First-principles data

cadmium oxide [P4_2/mnm] was studied in PBE, where its elastic constant C44 equals 15.68 GPa.
Within MACE-MPA-0 (machine-learned potential), Nb3Mo3C4 [P4mm] is found to have an elastic constant C44 of 97.98 GPa, a Poisson's ratio (Hill average) of 0.322, a longitudinal speed of sound in a polycrystal of 7.775 km/s, a transverse speed of sound in a polycrystal of 3.981 km/s and an elastic Debye temperature of 573.9 K.
B2 ruthenium aluminide [Pm-3m] was studied in LDA, where its elastic constant C44 equals 141.7 GPa, its Poisson's ratio (Hill average) equals 0.278, its longitudinal speed of sound in a polycrystal equals 6.904 km/s, its transverse speed of sound in a polycrystal equals 3.829 km/s and its elastic Debye temperature equals 541.6 K. Experimentally, it has a Poisson's ratio of 0.28 (polycrystal, experimental column of Table 8).
Within SCAN, alpha-tungsten is found to have an elastic constant C44 of 146.3 GPa, a Poisson's ratio (Hill average) of 0.292, a longitudinal speed of sound in a polycrystal of 5.266 km/s, a transverse speed of sound in a polycrystal of 2.853 km/s and an elastic Debye temperature of 378.7 K. In experiments on it, the C44 is 160 GPa (bcc), the Poisson's ratio is 0.284 (bcc), the longitudinal speed of sound is 5.22 km/s (ultrasonic), the transverse speed of sound is 2890 m/s, or 2.89 km/s (298 K, annealed) and the Debye temperature is 310 K (bcc, 298 K).
SnSi4Ge5 [R3m] was studied in PET-OMAD-S (machine-learned potential), where its elastic constant C44 equals 29.76 GPa.
Within MACE-MPA-0 (machine-learned potential), Ni5CuSe6 [R-3] is found to have an elastic constant C44 of 15.93 GPa, a Poisson's ratio (Hill average) of 0.411, a longitudinal speed of sound in a polycrystal of 4.254 km/s, a transverse speed of sound in a polycrystal of 1.652 km/s and an elastic Debye temperature of 221.8 K.
Within PET-OMAD-S (machine-learned potential), W2Rh2C [R-3m] is found to have an elastic constant C44 of 103.2 GPa.
Ta2Cu [P4/mmm] was studied in PET-OMat-S (machine-learned potential), where its elastic constant C44 equals 39.61 GPa, its Poisson's ratio (Hill average) equals 0.395, its longitudinal speed of sound in a polycrystal equals 4.053 km/s, its transverse speed of sound in a polycrystal equals 1.689 km/s and its elastic Debye temperature equals 216.8 K.